First-principles data

[r2SCAN meta-GGA] tetragonal AgMoHf₂ (P4/mmm): volume = 18.9 Å³/atom
[PET-OMAD-S (machine-learned potential)] Y2HfIn3 (P4/mmm): volume = 23.5 Å³/atom
[HSE06 hybrid DFT] orthorhombic AlRu (Amm2): volume = 15.2 Å³/atom; vs measured: AlRu (Pm-3m): volume = 13.39 Å³/atom (diffraction)
[HSE06 hybrid DFT] tetragonal In₃Ru (P4₂/mnm), +1% biaxial strain in the (110) plane: volume = 22.6 Å³/atom
[DFT-LDA] rhombohedral BiBa₂I (R3̄m): volume = 43.0 Å³/atom
[r2SCAN meta-GGA] monoclinic ordered Si₀.₅Ge₀.₅ (C2/m): volume = 21.4 Å³/atom
[r2SCAN+rVV10] HfSn2S6 (R-3), at 0.5 GPa: volume = 22.6 Å³/atom
[PET-OMat-S (machine-learned potential)] Mg2AgInSe4 (I-42m): volume = 27.9 Å³/atom
[r2SCAN meta-GGA] orthorhombic Mo₃TaNb₂ (Cmm2): volume = 16.7 Å³/atom
[MACE-MPA-0 (machine-learned potential)] rhombohedral CuIr₃Y₂ (R3̄m): volume = 17.8 Å³/atom
[HSEsol] MgAg2SnSe4 (I-42m), +0.5% biaxial strain in the (100) plane: volume = 26.7 Å³/atom
[r2SCAN+D3(BJ)] beta-GaS (P6₃/mmc), -2.25% uniaxial strain along [0001]: volume = 21.0 Å³/atom; vs measured: unstrained GaS (P63/mmc): volume = 21.57 Å³/atom (diffraction)